First-principles data

SiIn [P6₃mc]; DFT-PBE; density of states within about 0.2 eV of the Fermi level 0.517 states/eV per atom; mean Fermi velocity 7.273 10⁵ m/s; energy relative to the I-4m2 structure 54.21 meV/atom
SnBaO₃ [Pm3̄m], using the BaPbO₃ cell parameters; AM05 (remark: doubtful); density of states within about 0.2 eV of the Fermi level 0.074 states/eV per atom
Ti4C3N [Pm-3m], on the lattice of Hf4C3N; DFT-PBE; density of states within about 0.2 eV of the Fermi level 0.288 states/eV per atom; shear modulus (Hill average) 96.60 GPa; Young's modulus (Hill average) 216.7 GPa; elastic constant C11 166.5 GPa; elastic constant C12 59.94 GPa; elastic constant C44 143.8 GPa
InTe-II, (001)-plane biaxial strain: -2.4%; DFT-PBEsol; density of states within about 0.2 eV of the Fermi level 0.408 states/eV per atom; mean Fermi velocity 10.40 10⁵ m/s; energy relative to the unstrained cell 11.45 meV/atom; mean in-plane stress, positive in tension -2.631 GPa
NaCl-type InSb; revPBE+D3(BJ); density of states within about 0.2 eV of the Fermi level 0.626 states/eV per atom; mean Fermi velocity 9.751 10⁵ m/s
Mg2AuAg [Fm-3m], -1.5% biaxial strain in the (111) plane; DFT-PBE; density of states within about 0.2 eV of the Fermi level 0.273 states/eV per atom; mean Fermi velocity 12.61 10⁵ m/s; mean in-plane stress, positive in tension -2.488 GPa
T′-PdLa₂O₄, under an applied pressure of 2 GPa; LAK (remark: doubtful); density of states within about 0.2 eV of the Fermi level 0.216 states/eV per atom
rock-salt ZrN [Fm3̄m]; DFT (LDA); density of states within about 0.2 eV of the Fermi level 0.317 states/eV per atom; mean Fermi velocity 10.59 10⁵ m/s; shear modulus (Hill average) 165.1 GPa; Young's modulus (Hill average) 414.9 GPa; elastic constant C11 618.1 GPa; elastic constant C12 117.6 GPa [experimental value: shear modulus 157 GPa (cubic rocksalt), Young's modulus 510 GPa (fcc), C11 471 GPa (295 K, neutron scattering), C12 88 GPa (295 K, neutron scattering)]
PdCo₃ [C2/m], magnetic ordering: ferromagnetic; DFT-PBE; density of states within about 0.2 eV of the Fermi level 0.993 states/eV per atom; mean Fermi velocity 3.046 10⁵ m/s; spin polarisation near the Fermi level -72.71 %; largest spin moment on one atom 1.735 μB
AlB2-type TaB₂ [P6/mmm]; r2SCAN+rVV10; density of states within about 0.2 eV of the Fermi level 0.315 states/eV per atom; mean Fermi velocity 9.141 10⁵ m/s; shear modulus (Hill average) 205.8 GPa; Young's modulus (Hill average) 508.2 GPa; elastic constant C11 621.3 GPa; elastic constant C12 163.6 GPa [experimental value: shear modulus 228 GPa (powder), Young's modulus 551 GPa]
Zr₂SiC₃ [Cm]; DFT-PBE; density of states within about 0.2 eV of the Fermi level 0.411 states/eV per atom
ordered PtNiSi₀.₅Ge₁.₅ [Pm], uniaxial strain ∥ [010]: +3.6%, transverse dimensions constant; DFT-PBE; density of states within about 0.2 eV of the Fermi level 0.358 states/eV per atom; energy relative to the unstrained cell 10.81 meV/atom; uniaxial stress, positive in tension 6.270 GPa
Ga₂Zn₂Se₅ [P3̄m1]; PBE+D3(BJ); density of states within about 0.2 eV of the Fermi level 0.261 states/eV per atom
ordered Ge₀.₅SiSn₀.₅C [P3m1], (0001)-plane biaxial strain: +3.6%, cell clamped out of plane; PBE+D3(BJ); density of states within about 0.2 eV of the Fermi level 0.101 states/eV per atom
PtVTe₄ [P2/m], +2.25% shear deformation between [100] and [010]; optB88-vdW; density of states within about 0.2 eV of the Fermi level 0.615 states/eV per atom; spin polarisation near the Fermi level 48.56 %; largest spin moment on one atom 1.843 μB
VMgSrO₄ [I4mm], under an applied pressure of 10 GPa; DFT-PBE; density of states within about 0.2 eV of the Fermi level 0.304 states/eV per atom; spin polarisation near the Fermi level 83.01 %; largest spin moment on one atom 0.591 μB